DFT results

formula  symmetry  functional  result  experimental value
trigonal CaZn2P2 (calcium zinc phosphide)  P-3m1  MS2  a-axis length 4.004 Å; lattice parameter c 6.780 Å  a = 4.038, c = 6.836 Å (diffraction)
bowieite (Rh2S3)  -  r2SCAN meta-GGA  a-axis length 8.513 Å; unit-cell parameter b 6.005 Å; lattice parameter c 6.163 Å  a = 8.462, b = 5.985, c = 6.138 Å (diffraction, on the paper's own axes)
hcp Mg  -  MS2  a-axis length 3.153 Å; lattice parameter c 5.228 Å  a = 3.203, c = 5.2 Å (hcp)
monoclinic Li2SO4·H2O  P2_1  HSEsol  a-axis length 5.444 Å; unit-cell parameter b 4.790 Å; lattice parameter c 8.117 Å; β 107.03 °  a = 5.455, b = 4.869, c = 8.176 Å (diffraction, on the paper's own axes)